{"formula": "BiInCuAu", "sg": "No. 156", "xc": "PET-OMat-S (machine-learned potential)", "bulk modulus B [GPa]": 70}
{"formula": "CrTi2CN2", "sg": "No. 156", "xc": "GGA-PBE", "net magnetization [Bohr magnetons per atom]": 0.33}
{"formula": "WB4", "sg": "No. 71", "case": "cell parameters taken from CrB4", "xc": "GGA-PBEsol", "DOS within ~0.2 eV of E_F [states/eV per atom]": 0.063}
{"formula": "HfN", "sg": "No. 194", "case": "P = 5 GPa, initial space group P63/mmc", "xc": "GGA-PBE", "DOS within ~0.2 eV of E_F [states/eV per atom]": 0.249}
{"formula": "FeNi", "sg": "No. 221", "case": "under 7.5 GPa", "xc": "GGA-PBE", "DOS within ~0.2 eV of E_F [states/eV per atom]": 1.526, "near-E_F spin polarization [%]": -81.19, "maximum local spin moment [μB]": 2.725, "experimental value": "Fe0.5Ni0.5 (alloy, Fm-3m) at ambient pressure: ordered moment = 2.6 μB (for Fe, neutron diffraction and magnetometry)"}
{"formula": "HfCoRbF7", "sg": "No. 63", "xc": "PBE+U", "heat of formation [eV per atom]": -3.44}
{"formula": "rock salt LaSe", "sg": "No. 225", "xc": "GGA-PBE", "heat of formation [eV per atom]": -1.97, "experimental value": "formation enthalpy = -398.5 kJ/mol, or -2.065 eV/atom (298.15 K, derived from measured atomisation enthalpy, Knudsen effusion mass spectrometry)"}
{"formula": "Sn2NiCu2Ag3", "sg": "No. 6", "xc": "GGA-PBE", "minimum distance from Cu to its nearest neighbors [angstrom]": 2.699, "maximum distance from Cu to its first-shell neighbors [angstrom]": 3.089}
{"formula": "GaAg2Li", "sg": "No. 225", "case": "cell parameters taken from LiAg2Al", "xc": "PBE+D3", "lowest q = 0 optical phonon frequency ν_opt (minus sign if imaginary) [cm⁻¹]": 105.7}
{"formula": "CuPdLa2Sb4", "sg": "No. 115", "xc": "GGA-PBE", "DOS within ~0.2 eV of E_F [states/eV per atom]": 0.435}
{"formula": "ordered MoSe0.5Te1.5", "sg": "No. 187", "xc": "LDA", "average volume per atom [Å^3/atom]": 22.9}
{"formula": "VHfSe4", "case": "two-dimensional crystal", "xc": "GGA-PBEsol", "work function Φ [eV]": 5.35}
{"formula": "rock salt AgCl", "xc": "GGA-PBE", "average volume per atom [Å^3/atom]": 22.2, "experimental value": "volume = 21.33 Å³/atom (diffraction)"}
{"formula": "In3P2As", "sg": "No. 9", "case": "uniaxial strain ∥ [001]: +0.5%", "xc": "GGA-PBEsol", "unit-cell parameter a [angstrom]": 7.281, "unit-cell parameter b [angstrom]": 12.59, "cell parameter along the c axis [angstrom]": 7.312, "density ρ [g/cm3]": 5.067, "average distance from each atom to its closest neighbor [angstrom]": 2.559, "minimum distance from In to its nearest neighbors [angstrom]": 2.543}
{"formula": "NbAlMg2O6", "sg": "No. 146", "case": "R3-ordered, unlike-pair fraction 23%", "xc": "GGA-PBE", "average volume per atom [Å^3/atom]": 10.5}
{"formula": "ordered PbZr0.5Hf0.5O3", "sg": "No. 25", "case": "biaxially strained by -2% in the (001) plane", "xc": "r²SCAN", "energy relative to the unstrained structure [meV atom⁻¹]": 8.680, "mean in-plane normal stress in the tension-positive convention [GPa]": -4.503}
{"formula": "NbTi3ZrN5", "sg": "No. 107", "xc": "r²SCAN", "unit-cell parameter a [angstrom]": 3.086, "cell parameter along the c axis [angstrom]": 21.81, "density ρ [g/cm3]": 6.361, "average distance from each atom to its closest neighbor [angstrom]": 2.120, "minimum distance from Zr to its nearest neighbors [angstrom]": 2.182, "maximum distance from Zr to its first-shell neighbors [angstrom]": 2.242}
{"formula": "Al3AsSb2", "sg": "No. 156", "xc": "r²SCAN", "average volume per atom [Å^3/atom]": 27.2}
{"formula": "MoCrC2", "sg": "No. 123", "xc": "GGA-PBEsol", "net magnetization [Bohr magnetons per atom]": 0.42}
{"formula": "Ga2InN3", "sg": "No. 21", "xc": "PBE0", "calculated minimum direct band gap [eV]": 2.577}
{"formula": "InSbSe3", "sg": "No. 160", "case": "under 2 GPa", "xc": "LDA", "average volume per atom [Å^3/atom]": 23.1}
{"formula": "FeRbH4", "sg": "No. 123", "xc": "GGA-PBEsol", "remark": "not the ground state", "heat of formation [eV per atom]": 0.12}
{"formula": "ordered Cd0.5Zn0.5S0.5Se0.5", "sg": "No. 156", "xc": "GW (G0W0@LDA)", "calculated E_g [eV]": 1.22, "experimental value": "Cd0.5Zn0.5S0.5Se0.5 (wurtzite, P63mc): band gap = 2.45 eV (film, 300 K, optical transmission)"}
{"formula": "CoZrGe2", "sg": "No. 26", "xc": "PET-OMat-S (machine-learned potential)", "remark": "without LO-TO splitting", "highest Γ-point phonon frequency [cm⁻¹]": 259}